DFT results

We ran r2SCAN on ordered Hf0.25Ti0.75C in No. 12 and found that its enthalpy of formation is -1.0 eV/atom. When ordered VSn0.5Ge0.5 in No. 47 is calculated with BLYP, the density of states within about 0.2 eV of the Fermi energy is 0.847 states/eV per atom and the average v_F is 3.499 10⁵ m/s. We ran PBEsol on a two-dimensional (2D) nanosheet of ordered GaTeCl0.5I0.5 (+1.5% biaxial strain in its plane) (remark: doubtful) and found that its EA is 4.5 eV. We ran HSE06 on ordered K0.75Li0.25Ge in No. 62 and found that its theoretical bandgap energy is 1.8 eV. When rhombohedral graphite (carbon) (-2% biaxial strain in the (0001) plane) is calculated with r²SCAN+rVV10, the min. optical phonon freq. at Γ (imag. as negative) is 872.9 cm-1. When VHfCN in P4/mmm is calculated with PBE, the density ρ is 9.859 g cm⁻³, the ⟨d_NN⟩ is 2.159 Å, the unit-cell parameter a is 3.157 Å, the lattice parameter c is 4.318 Å and the average nearest-neighbor distance at the 6-coordinate V site is 2.208 Å. We ran PBEsol on SrFe2P4O14 in No. 2 (-3% biaxial strain in the (001) plane) (remark: not the ground state) and found that its net magnetization is 0.5 μ_B/atom. We ran r2SCAN on ordered Hg0.25Zn0.75Se0.5Te0.5 in No. 25 (+1% biaxial strain in the (001) plane) and found that its mean atomic volume is 27 Å3/atom. When ordered Sn0.5Ge0.5O2 in No. 82 is calculated with revPBE, the enthalpy of formation is -1.2 eV/atom. We ran PBE on MgMn4O8 in No. 166 (spins ferromagnetic) and found that its density of states within about 0.4 eV of the Fermi energy is 0.367 states/eV per atom, its spin polarisation of the electronic states near the Fermi level is -96.16 % and its maximum site-projected spin moment is 2.433 μ_B. When ordered TiSe0.5S0.5 in No. 25 (+3.6% biaxial strain in the (010) plane) is calculated with GFN1-xTB (tight binding), the density of states within about 0.2 eV of the Fermi energy is 3.249 states/eV per atom, the average v_F is 0.378 10⁵ m/s and the direction-averaged in-plane stress σ_ip (positive for tension) is 4.820 GPa. When NaBiHf2O6 in No. 123 (at 5 GPa) is calculated with TPSS, the theoretical bandgap energy is 2.2 eV. When B1 yttrium nitride is calculated with PBE, the theoretical bandgap energy is 0.2 eV. In experiments on YN (Fm-3m), the band gap is 1.5 eV. We ran LDA on ordered Sc0.25Ga0.5Al0.25N in No. 6 and found that its mean atomic volume is 12 Å3/atom. We ran LDA on rock-salt strontium sulfide (at 4.5 GPa) and found that its orientationally averaged effective hole mass (harmonic average) is 0.480 m₀. We ran PBEsol on LaHfNO2 in No. 51 (at 6 GPa) and found that its conduction-band effective mass is 0.50 m₀. When Sr3SSe2 in P-6m2 (on the lattice of Ca3SSe2) is calculated with HSE06@PBE, the theoretical direct band gap is 3.403 eV. We ran PW91 on Al3P2As in P3m1 (-1.6% biaxial strain in the (0001) plane) and found that its mean atomic volume is 21 Å3/atom. When HfZrTiO6 in No. 156 is calculated with PBEsol (remark: doubtful: it includes the strain energy of another functional's geometry), the enthalpy of formation is -3.4 eV/atom. When wurtzite copper(I) chloride in No. 186 (+1% biaxial strain in the (0001) plane) is calculated with GFN1-xTB (tight binding), the E_strain is 0.962 meV/atom and the direction-averaged in-plane stress σ_ip (positive for tension) is 0.736 GPa. When Pd7Ni2Cu19 in No. 123 is calculated with PBE, the net magnetization is 0.0 μ_B/atom. We ran PBEsol on GdCuInO4 in No. 107 (at 6 GPa) (remark: doubtful) and found that its density of states within about 0.2 eV of the Fermi energy is 0.108 states/eV per atom and its spin polarisation of the electronic states near the Fermi level is 7.79 %. When YSc2N3 in No. 71 is calculated with PBE (remark: doubtful: the gap is so narrow that the bands may be crossed or inverted), the theoretical bandgap energy is 0.0 eV. When NbP (niobium phosphide) in No. 194 is calculated with rev-vdW-DF2, the bulk modulus B is 138 GPa. Experiment gives NbP (I41md) a bulk modulus of 207 GPa (synchrotron XRD in a diamond anvil cell).